DFT results

Formula	Symmetry	System	Theory	Remark	Polycrystalline longitudinal elastic wave velocity vl [km s⁻¹]	Polycrystalline transverse sound velocity [km s⁻¹]	Debye temperature from elastic constants [K]	measured
PdAl2	Fm-3m	-	PET-MAD-S 1.6 (machine-learned potential)	-	5.501	2.410	313.5	-
half-Heusler MgPtSb	-	-	SevenNet-l3i5 (machine-learned potential)	-	3.783	1.792	216.2	-
In4Bi3Sb	P-43m, #215	-	r2SCAN+D3(BJ)-ATM	-	3.036	1.590	158.6	-
rock-salt GeSe	-	-	DFT (LDA)	-	4.809	2.896	340.6	-
CsRbSnCl6	F-43m	-	PET-OMat-S (machine-learned potential)	-	2.218	1.238	127.7	-
MoRuSi	F-43m, #216	in the unit cell of MoCoSi	PET-OMat-S (machine-learned potential)	-	7.345	2.980	414.7	-
MoNiSi	F-43m, #216	-	MACE-MPA-0 (machine-learned potential)	-	6.130	2.647	364.4	-
rock-salt TiC	-	-	GFN1-xTB (tight binding)	-	9.516	5.254	814.5	longitudinal speed of sound = 10.12 km/s (ceramic, ultrasonic pulse-echo), transverse speed of sound = 6.1 km/s (ceramic, 96% dense, pulse-echo ultrasonic), Debye temperature = 940 K (from elastic constants, per gram-atom basis, average or preferred value)
Ca6SnPbO2	Fm-3m, #225	-	DFT (PBE)	-	5.097	3.199	368.7	-
rock-salt LuN	-	-	PET-OMat-S (machine-learned potential)	-	5.361	3.405	469.0	-
B1 NbC	-	-	PET-OMAD-S (machine-learned potential)	-	7.492	4.118	613.9	Debye temperature = 740 K (NaCl type, from elastic constants)
La3Sn	Pm-3m, #221	-	PET-OMAD-S (machine-learned potential)	-	3.181	1.676	179.2	-
MoCo3	Pm-3m, #221	in the unit cell of NbCo3	PET-OMat-S (machine-learned potential)	-	5.827	3.293	475.0	-
half-Heusler LiZnAs	F-43m, #216	-	CHGNet 0.3.0 (machine-learned potential)	-	3.368	1.162	150.7	-
CsCl-type SiCo	-	-	DFT (r2SCAN)	doubtful: the cell is unstable against strain in DFT	6.976	3.563	541.9	SiCo (P213): Debye temperature = 510 K (calorimetric)
griceite (LiF)	-	-	PET-MAD-S 1.6 (machine-learned potential)	-	7.226	4.411	724.2	longitudinal speed of sound = 7.32 km/s, transverse speed of sound = 4.308 km/s (rock salt, 298 K, adiabatic, Hill average from single-crystal constants, ultrasonic pulse), Debye temperature = 732 K (calorimetric, low-temperature limit)
ThPb3	Pm-3m	-	DFT (r2SCAN)	-	2.721	1.260	137.0	-
SnSrTi2O6	Fm-3m, #225	-	MACE-MPA-0 (machine-learned potential)	-	7.613	4.237	608.9	-
Nb4Co7Ge6	Im-3m, #229	-	SevenNet-0 (machine-learned potential)	-	5.624	2.615	368.6	-
rock-salt CrN	Fm-3m, #225	-	PET-OMat-S (machine-learned potential)	not the ground state	7.842	4.672	746.0	-
HgS	F-43m, #216	in the unit cell of HgSe	DFT (r2SCAN)	-	2.834	1.616	172.7	unstrained HgS (cinnabar, P3121): longitudinal speed of sound = 2.4 km/s, transverse speed of sound = 1.27 km/s; unstrained HgS (phase not stated): Debye temperature = 152 K (calorimetric, extrapolated to 0 K)
open-framework Si (Si24)	-	-	DFT (LDA)	-	8.168	4.652	557.1	Si (Fd-3m): longitudinal speed of sound = 9.04 km/s, transverse speed of sound = 5.5 km/s; Si (diamond, Fd-3m): Debye temperature = 625 K (mean value)
C15 HfZn2	Fd-3m, #227	-	SevenNet-0 (machine-learned potential)	-	3.863	1.674	220.7	Debye temperature = 289 K (calorimetric, low-temperature thermal measurement)
CoAg	P4/nmm	-	DFT (PBE)	-	4.298	2.136	292.8	-
BaSrTi2O6	Fm-3m, #225	-	rigid-ion Morse (force field)	-	7.197	4.063	580.4	-
ZrAl2	Fd-3m, #227	-	PET-MAD-S 1.6 (machine-learned potential)	-	7.260	4.637	585.2	-
ZrIn3	Pm-3m, #221	-	PET-MAD-S 1.6 (machine-learned potential)	-	3.220	1.243	148.9	-
Ru	Fm-3m, #225	-	GFN1-xTB (tight binding)	-	5.920	3.569	487.1	Ru (A3, P63/mmc): Debye temperature = 580 K; Ru (P63/mmc): transverse speed of sound = 3668 m/s (polycrystal, 293 K); Ru (hcp, P63/mmc): longitudinal speed of sound = 6530 m/s, or 6.53 km/s (293 K)
Ac2ZnPb	Fm-3m, #225	-	PET-OMat-S (machine-learned potential)	-	2.422	1.168	121.3	-
cubic diamond (C)	-	-	rev-vdW-DF2	-	17.89	12.13	2208	longitudinal speed of sound = 18 km/s (diamond, 293 K), transverse speed of sound = 12.3 km/s (diamond, derived from measured elastic constants), Debye temperature = 2230 K (diamond, low-temperature value)
CeB6	Pm-3m	-	MACE-MPA-0 (machine-learned potential)	-	7.805	4.141	639.9	Debye temperature = 381 K (298 K, from elastic constants)
Mo3Ag	Pm-3m, #221	-	PET-OMat-S (machine-learned potential)	-	5.513	2.831	375.4	-